Crystal, Space group, System, measured, Theory, Remark, Highest Γ-point phonon frequency [cm⁻¹]
KLiTa2O6, Pmm2, -, -, DFT (PBEsol), without LO-TO splitting, 862
Pd2CoPtGe4, "Pm, #6", -, -, MACE-MPA-0 (machine-learned potential), without LO-TO splitting, 233
NaZn2, "P6/mmm, #191", -, -, PBE+D3(BJ), without LO-TO splitting, 205
Sn3CGe2, "P3m1, #156", -, -, DFT (PBE), without LO-TO splitting, 506
SnSi5, "P3m1, #156", -, -, GFN1-xTB (tight binding), without LO-TO splitting, 467
MgZnO2, "Pmn2_1, #31", -0.8% axial strain in the [001] direction, -, rigid-ion Morse (force field), without LO-TO splitting, 692
Sn3Ge8C, "Pm, #6", -, -, PET-OMat-S (machine-learned potential), without LO-TO splitting, 533
MoW3, "Fm-3m, #225", -, -, MACE-MPA-0 (machine-learned potential), without LO-TO splitting, 217
NaAgCl2, "P4/mmm, #123", under biaxial strain of +0.8% in the (110) plane, -, DFT (PBEsol), without LO-TO splitting, 208
RuMn3N, C2, -, -, PET-OMat-S (machine-learned potential), not the ground state; doubtful: it relaxed to a cell whose proportions differ from the given one's by over 8%; without LO-TO splitting, 678
B2 AlNi, -, under biaxial strain of +3% in the (111) plane, -, PET-MAD-S 1.6 (machine-learned potential), without LO-TO splitting, 310
MoSSe, "P3m1, #156", -, "MoSSe (Janus 2H-type monolayer, P3m1): highest zone-centre phonon = 444 cm⁻¹ (monolayer, 10 K, Raman)", rev-vdW-DF2, without LO-TO splitting, 377
gamma-copper(I) bromide, "F-43m, #216", "+1.6% [110] uniaxial strain, lateral dimensions fixed", "unstrained CuBr (F-43m): highest zone-centre phonon = 138 cm⁻¹ (single crystal, 80 K, Raman)", GFN1-xTB (tight binding), without LO-TO splitting, 164
GaAl4As5, "Imm2, #44", -0.5% axial strain in the [001] direction, -, DFT-LDA, without LO-TO splitting, 367
K6MnCl8, Fm-3m, -, -, PET-OMat-S (machine-learned potential), without LO-TO splitting, 186
Na2CdGe, "F-43m, #216", -, -, DFT-LDA, doubtful; without LO-TO splitting, 215
EuAl4, I4/mmm, -, -, DFT (PBEsol), without LO-TO splitting, 402
NaCl-type cerium monoxide, -, -, -, r2SCAN meta-GGA, without LO-TO splitting, 360
Mg3ZnO4, "C2/m, #12", -, -, DFT (PBE), without LO-TO splitting, 539
RuAl2, "I4/mmm, #139", under 12 GPa pressure, -, revPBE, without LO-TO splitting, 466
Ga2NP, "P3m1, #156", +2.4% axial strain in the [0001] direction, -, r2SCAN meta-GGA, without LO-TO splitting, 552
1T-hafnium diselenide, -, under biaxial strain of -1.5% in the (0001) plane, -, PBE+D3(BJ), without LO-TO splitting, 228
GaCu3, "Pm-3m, #221", -, -, MACE-MPA-0 (machine-learned potential), without LO-TO splitting, 209
AlN, Fm-3m, -, "AlN (F-43m): highest zone-centre phonon = 646 cm⁻¹ (film, infrared spectroscopic ellipsometry)", SCAN, without LO-TO splitting, 471
matlockite (PbFCl), "P4/nmm, #129", -, -, DFT (PBEsol), without LO-TO splitting, 286
TaNb3As2Bi2, "Pmm2, #25", -, -, SevenNet-l3i5 (machine-learned potential), doubtful: it relaxed to a cell whose proportions differ from the given one's by over 8%; without LO-TO splitting, 261
ScSn2NbO6, "Amm2, #38", -, -, MACE-MPA-0 (machine-learned potential), without LO-TO splitting, 682
LaAgSeTe, P21/c, -, -, SevenNet-0+D3(BJ) (machine-learned potential), without LO-TO splitting, 162
AsTaCl8, "P2, #3", -, -, PET-OMat-S+D3(BJ) (machine-learned potential), without LO-TO splitting, 393
Mn3Ni, "Pm-3m, #221", -, -, PET-OMat-S (machine-learned potential), without LO-TO splitting, 257
SnSi4CGe4, "R3m, #160", -, -, GFN1-xTB (tight binding), without LO-TO splitting, 498
Co2Rh, I4/mcm, -, -, PET-OMat-S (machine-learned potential), without LO-TO splitting, 328